According to DFT-HSE06, tetragonal copper iron disulfide in P-4m2 has a calculated band gap of 1.49 eV. When CuFeS2 (I-42d) is measured, the band gap is 0.53 eV.

According to DFT-r2SCAN, orthorhombic Fe13Ga3 in Amm2 has a bulk modulus K of 155 GPa.

According to DFT-r2SCAN, orthorhombic Nb2FeNiSi2 in Pmc21 has a bulk modulus K of 196 GPa.

According to DFT-r2SCAN, spinel trinickel tetrasulfide has a ρ of 4.84 g/cm^3, an energy above the lowest-energy combination of other phases of -23 meV per atom, a cohesive energy of 4.17 eV/atom and an electronic density of states at the Fermi level N(E_F) of 0.41 per eV per atom. Measurements on it find a density of 4.7458 g/cm³ (300 K).

At the r2SCAN with spin-orbit coupling level, triclinic Rb4La4Ta6ReSbO28 in P1 shows a CB-edge spin splitting Δ_c from r2SCAN of 8 meV, a r2SCAN k-linear spin-splitting coefficient at the CBM of 0.12 eV Å, a relative weight of the Rashba component in the r2SCAN conduction-band-edge spin texture of 50 %, a fraction of the CBM spin texture along a single axis (r2SCAN) of 100 %, an overall single-axis fraction of the CBM spin texture (r2SCAN) of 68 % and a valley splitting at the valence band maximum (r2SCAN) of 0.000 meV.

According to DFT-r2SCAN, tetragonal VMo7(103) surface in P4/mmm has a surface energy γ of 3.38 J m-2.

At the r2SCAN+rVV10 level, Tl13Sb5O2 in P-1 shows a heat of formation of -0.26 eV/atom.

At the r2SCAN+U level, triclinic Al3VO6(110) surface in P-1 shows a surface energy γ of 1.70 J m-2.

According to r2SCAN+U, scaled to measurement, Li2CaZrF8 in I-4 has a photoluminescence (PL) emission energy of divalent manganese from r2SCAN with a Hubbard U correction of 2.53 eV.

According to r2SCAN+U+rVV10, the (102) surface of T′-Pr2CuO4 in I4/mmm has a surface energy γ of 1.30 J m-2.

At the r2SCAN+rVV10 level, cubic Ba2PdGeO6(210) surface in Fm-3m shows an electron work function of 4.92 eV.

According to DFT-r2SCAN, triclinic CsTa2WTeSe3S2 in P1 has a bulk modulus K of 35 GPa.

According to r2SCAN+rVV10, tetragonal Sr8Sb5Br(121) surface in I-4 (remark: perhaps lowered by a distortion) has a surface energy γ of 0.72 J m-2.

According to r2SCAN, against HSE06's band edges, a H interstitial (H_i) in tetragonal strontium oxyorthosilicate in P4/ncc has a defect donor level below the conduction band edge of 1.76 eV, a depth of the defect's deepest level from the nearer band edge of 1.76 eV, an acceptor ionization energy ΔE_A from the valence band edge of 3.80 eV and a H⁺ interstitial formation energy at the top of the valence band (chemical potential from H2 gas) of -1.79 eV.

At the DFT-r2SCAN level, monoclinic Al3S4Cl in C2 shows a volume of 23.6 Å3/atom.

According to DFT-r2SCAN, rhombohedral Hf6C2N5(0001) surface in R-3m has a surface energy γ of 0.53 J m-2.